According to optPBE-vdW, Cu₂AgO₄ (Imma) has a calculated band gap of 0.00 eV.
According to r²SCANh, 3R-GaSe (+1.5% uniaxial strain along [11-20]) has a calculated band gap of 1.82 eV. In experiments on unstrained GaSe (R3m), the band gap is 2.0 eV.
According to GW (G0W0@HSE06), PbCsSiO₃F (P6̄m2) has a calculated band gap of 5.50 eV.
At the DFT-LDA level, Hf₂SrBaO₆ (I4̄2m) shows a calculated band gap of 3.91 eV.
At the N12 level, Ti₃Ca₄O₁₀ (I4/mmm) (on the lattice of Ca4Zr3O10) shows a calculated band gap of 1.48 eV.
At the PBEsol+D3(BJ) level, Ag₂SiS₃ (Cc) shows a calculated band gap of 1.23 eV.
At the HSE level, NbO (Pm3̄m) (+1.5% uniaxial strain along [111]) shows a calculated band gap of 0.00 eV. In the lab, unstrained NbO (NaCl type, Pm-3m) shows a band gap of 0 eV (a metal, no gap).
According to optB88-vdW, Ge₃SSe₃Te₂ (P3m1) (-3.6% biaxial strain in the (0001) plane, other dimensions held) has a calculated band gap of 0.00 eV.
At the HISS level, AlFe₂Hf (Fm3̄m) (+1% uniaxial strain along [110]) shows a calculated band gap of 0.00 eV.
At the HSE level, RhFeTi₄ (P4/mmm) (-1.5% uniaxial strain along [110]) shows a calculated band gap of 0.00 eV.
At the HSE level, InAl4P4As (R3m) shows a calculated band gap of 1.93 eV.
At the SCAN+rVV10 level, BiSb2Te3 (P-3m1) shows a calculated band gap of 0.00 eV.
At the LAK level, Sr2SnZr3O9 (P4/mmm) shows a calculated band gap of 3.32 eV.
According to HSE, SnAu₂Sb (P4/mmm) (-1.6% uniaxial strain along [110]) has a calculated band gap of 0.00 eV.
At the r²SCAN level, Cl (Cmce) shows a calculated band gap of 2.64 eV.
According to r²SCAN, PdCu2Ag (P4/mmm) has a calculated band gap of 0.00 eV.
At the SOGGA level, AlV₂TaNb₂ (C2/m) (+4.5% shear strain between [001] and [010]) shows a calculated band gap of 0.00 eV.
According to B1WC, C₁₀H₄Cl₂N₂S (P1̄) (at 1.5 GPa) has a calculated band gap of 2.32 eV.
According to r²SCAN, trigonal BaSi2 (P-3m1) (+1.6% uniaxial strain along [11-20], other dimensions held) has a calculated band gap of 0.00 eV. When unstrained BaSi2 (orthorhombic BaSi2 type, Pnma) is measured, the band gap is 1.3 eV (300 K, indirect).
At the PBE0-1/3 level, C₄H₇BrINTe₂ (Cc) (+2% uniaxial strain along [001], other dimensions held) (remark: doubtful: a control may not isolate what it is meant to, or may not be quite as described) shows a calculated band gap of 4.05 eV.
At the HSE level, Al₄Pt₂V (R3̄m) (+3% uniaxial strain along [1-100]) (remark: not the ground state) shows a calculated band gap of 0.00 eV.
At the HSE level, hexagonal close-packed Mo shows a calculated band gap of 0.00 eV. As measured, Mo (Im-3m) has a band gap of 0 eV (a metal, no gap).
At the BLYP level, ZrRhAgSn (F-43m) shows a calculated band gap of 0.00 eV.
According to rev-vdW-DF2, Hf3AuN (Pm-3m) has a calculated band gap of 0.00 eV.
At the GGA-PBEsol level, AlZnCoBa (R3m) shows a calculated band gap of 0.00 eV.
At the evGW0@r²SCAN level, CaMgC2N4 (R-3m) shows a calculated band gap of 6.03 eV.
According to GGA-PBEsol, CuVO₂ (P6₃/mmc) has a calculated band gap of 0.00 eV.
According to GGA-PBEsol, ThCr2Si2-type Ru₂BaAs₂ (on the lattice of BaMn2As2) has a calculated band gap of 0.00 eV. In experiments on unstrained Ru2BaAs2 (I4/mmm), the band gap is 0 eV (a metal, no gap).
At the vdW-DF-cx level, WRh2Al (P4/mmm) (+2% biaxial strain in the (100) plane) shows a calculated band gap of 0.00 eV.
According to DFT-LDA, Ge₂SiC (R3̄m) has a calculated band gap of 0.00 eV.
At the r²SCAN level, Ag₂Te₂O₇ (Imma) (+0.75% biaxial strain in the (001) plane) shows a calculated band gap of 0.00 eV.
At the HISS level, NaLuTe2 (P63/mmc) shows a calculated band gap of 2.17 eV.